Simulation summary

r2SCAN+rVV10 gives tetragonal Bi1 H1 Sr2 (space group P4/nmm) an average volume per atom of 34.5 Å³ per atom. r²SCAN predicts that Zr2FeGe2 (space group C2/m) has an average volume per atom of 17.3 Å³ per atom. r²SCAN gives monoclinic Ge1 La1 Se3 (space group P2$_1$/c) an average volume per atom of 27.1 Å³ per atom. r²SCAN gives rhombohedral Al8 C7 Ti1 (space group R$\bar{3}$m) an average volume per atom of 11.3 Å³ per atom. r²SCAN gives monoclinic Cs1 O8 W2 Y1 (space group C2/c) an average volume per atom of 13.8 Å³ per atom. In the lab, PtSn (P63/mmc) shows a volume of 19.91 Å³/atom (diffraction). r²SCAN predicts that NiAs-type PtSn (space group P63/mmc) has an average volume per atom of 20.3 Å³ per atom. r²SCAN gives tetragonal Al5 Fe2 Ti1 (space group I4/mmm) (treated as non-magnetic) an average volume per atom of 13.7 Å³ per atom. r²SCAN gives hexagonal B2 Ni13 Pr3 (space group P6/mmm) an average volume per atom of 13.1 Å³ per atom.